DFT results

At the GFN1-xTB (tight binding) level, CoNiSi$_2$ (space group P4/mmm, tetragonal) ((100) in-plane biaxial strain of -2.4%) shows an energy difference ΔE with respect to the unstrained lattice of -2.110 meV per atom and a ⟨σ$_∥$⟩ (tension positive) of 0.678 GPa.
According to LDA, TiMo$_2$WTe$_8$ (space group Pmm2, orthorhombic) (remark: doubtful: it includes the strain energy of another functional's geometry) has a formation energy of -0.29 eV/atom.
At the PBE level, Hf$_2$RuNi (space group I4/mmm, tetragonal) shows a mean atomic volume of 16.6 Å³ per atom.
When Pt3Fe (Pm-3m) is measured, the ordered moment is 3.3 μB (for Fe, neutron diffraction). According to LDA (VWN), Pt$_3$Fe (space group P4/mmm, tetragonal) has a density of states N(E) averaged over approximately E$_F$ ± 0.4 eV of 1.018 states/eV per atom and a largest on-site spin moment of 3.247 Bohr magnetons.
At the r2SCAN level, Re4S5Se3 (space group P3m1) shows a density of states N(E) averaged over approximately E$_F$ ± 0.4 eV of 0.734 states/eV per atom.
According to PBE, RuNi$_3$Si$_4$ (space group Pm, monoclinic) (under biaxial strain of +1% in the (001) plane, other dimensions fixed) has a ⟨d$_{NN}$⟩ of 2.337 Å, a shortest Si nearest-neighbour distance of 2.315 Å and a longest Si–X distance (X = first-shell neighbor) of 2.666 Å.
At the r²SCAN0 level, GaBAs2 (space group R3m) shows a calculated electronic band gap of 1.70 eV.
At the HSEsol level, In$_2$AgCuCl$_8$ (space group P$\bar{4}$, tetragonal) shows a calculated lowest direct bandgap of 2.934 eV.